Simulation summary

YAl₂ScO₆ (space group P1)
functional: M08-HX
calculated minimum direct band gap: 8.378 eV

SnZnS₂ (space group C2)
functional: HSE06
calculated minimum direct band gap: 2.023 eV
hole effective mass (harmonic mean over directions): 0.478 m_e

LiCa₂AsO (space group P4/mmm), with the lattice vectors of LiCa₂PO
functional: HSE06
calculated minimum direct band gap: 0.980 eV

wurtzite silicon carbide, +1% strain along [112̄0], no Poisson relaxation
functional: PBEsol+D3
calculated minimum direct band gap: 3.751 eV
observed: unstrained SiC (3C, F-43m): smallest direct gap = 6.0 eV (298 K)

1T-tin diselenide
functional: HSE06+D3(BJ)
calculated minimum direct band gap: 1.861 eV
observed: smallest direct gap = 1.62 eV (optical measurement)

ZnTe (space group F-43m)
functional: HSE06
calculated minimum direct band gap: 2.232 eV
observed: band gap = 2.26 eV

LuLi5F8 (space group I-4m2)
functional: PBEsol
remark: doubtful: two programs disagree under PBEsol
calculated minimum direct band gap: 7.440 eV

4H-zinc sulfide, +2.4% axial strain in the [112̄0] direction
functional: B1WC
calculated minimum direct band gap: 3.148 eV
observed: unstrained ZnS (4H, P63mc): band gap = 3.85 eV